With DFT-HSE06, we obtain for BaGa₂MgZn (space group No. 119) (+2% [110] uniaxial strain) a calculated electronic band gap of 0.0 eV.

Calculations on PdAu2In4 (space group R-3m) with DFT-HSE06 yield a calculated electronic band gap of 0.0 eV.

Calculations on AsCdNU (space group No. 166) with DFT-HSE06 yield a calculated electronic band gap of 0.0 eV.

Calculations on AlBiCa₂O₆ (space group No. 146) with DSH yield a calculated electronic band gap of 4.6 eV.

Calculations on NbP₂Ta (space group No. 25) (-1.5% isotropic strain within the (010) plane) with DFT-HSE06 yield a calculated electronic band gap of 0.0 eV.

With DFT-HSE06, we obtain for W3Mn (space group Fm-3m) a calculated electronic band gap of 0.0 eV.

With HSE06+D3, we obtain for γ-GaSe (space group No. 160) (+0.8% [1-100] uniaxial strain) (remark: doubtful: two programs disagree under rev-vdW-DF2) a calculated electronic band gap of 1.8 eV. When unstrained GaSe (R3m) is measured, the band gap is 2.1 eV (Photoluminescence).

With DFT-HSE06, we obtain for Hg2Mg2Se3Te (space group P-4m2) (-0.8% biaxial strain in the (100) plane) a calculated electronic band gap of 1.0 eV.

Calculations on AsGaInP (space group No. 17) with DFT-r2SCAN yield a calculated electronic band gap of 0.8 eV.

Calculations on orthorhombic Cu₃Ge with DFT-HSE06 yield a calculated electronic band gap of 0.0 eV.

Calculations on Co₂LaMgP₂ (space group No. 164) with DFT-PBEsol yield a calculated electronic band gap of 0.0 eV.

Calculations on MgSe₄Zn₃ (space group No. 115) (fixed MgZn₃S₄ cell) with PBEsol0 yield a calculated electronic band gap of 3.8 eV.

Calculations on WC-type NW (shear strain of +5.4% between the [1-100] and [11-20] directions) with DFT-r2SCAN yield a calculated electronic band gap of 0.0 eV.

With vdW-DF-cx, we obtain for Au₂BaGa₂ (space group No. 139) a calculated electronic band gap of 0.0 eV.

Calculations on zinc-blende SeZn (space group No. 216) (under an applied pressure of 0.5 GPa) with N12-SX yield a calculated electronic band gap of 2.5 eV. In experiments on SeZn (F-43m) at ambient pressure, the band gap is 2.67 eV (300 K, direct).

Calculations on GaS (space group No. 160) (-1.5% isotropic strain within the (0001) plane) with rev-vdW-DF2 yield a calculated electronic band gap of 1.6 eV. Experimentally, GaS (3-layer polytype, R3m) has a band gap of 2.53 eV (nanostructure, optical).

With DFT-HSE06, we obtain for Al₂GaInSb₄ (space group No. 156) a calculated electronic band gap of 0.6 eV.

With TASK, we obtain for Cd₃O₄Zn (space group No. 139) a calculated electronic band gap of 0.7 eV. In experiments on Cd3O4Zn (alloy, Fm-3m), the optical gap is 2.8 eV.

With HISS, we obtain for Ba₂CsF₅ (space group No. 139) a calculated electronic band gap of 8.9 eV.

Calculations on Al₂S₂Se₃Zn₂ (space group No. 164) with DFT (LDA) yield a calculated electronic band gap of 0.3 eV.

With r2SCAN+SOC, we obtain for WNbC2 (space group Pmm2) a calculated electronic band gap of 0.0 eV.

With HSE03, we obtain for MgPd₂Pt (space group No. 123) a calculated electronic band gap of 0.0 eV.

With MS0, we obtain for MoTiV₂ (space group No. 216) a calculated electronic band gap of 0.0 eV.

With DFT-HSE06, we obtain for AlN (space group P42/mnm) (+3% uniaxial strain along [110]) a calculated electronic band gap of 5.1 eV. In experiments on unstrained AlN (P63mc), the band gap is 6.23 eV (300 K).

With DFT-HSE06, we obtain for In3BiTa4O16 (space group P1) a calculated electronic band gap of 4.2 eV.

With HISS, we obtain for BiNaO₆Sc₂ (space group No. 146) a calculated electronic band gap of 3.9 eV.

Calculations on Ga₂Se₃ (space group No. 109) with DFT-HSE06 yield a calculated electronic band gap of 2.8 eV. Measurements on Ga2Se3 (phase not stated) find a band gap of 1.9 eV.

Calculations on defect chalcopyrite CdGa₂Se₄ with DFT-PBEsol yield a calculated electronic band gap of 1.4 eV. Experiment gives it a band gap of 2.32 eV (defect chalcopyrite, direct, unpolarized optical absorption).

With HSEsol+SOC, we obtain for Cu₄NiPd (space group No. 123) a calculated electronic band gap of 0.0 eV.

Calculations on PNO2F6 (space group Cmmm) (at 1.5 GPa) with HISS yield a calculated electronic band gap of 6.6 eV.

Calculations on In₂NiS₄ (space group No. 12) with DFT-HSE06 yield a calculated electronic band gap of 1.4 eV.

With GW (G0W0 from HSE06), we obtain for BiNa₂SbSe₄ (space group No. 10) a calculated electronic band gap of 1.6 eV.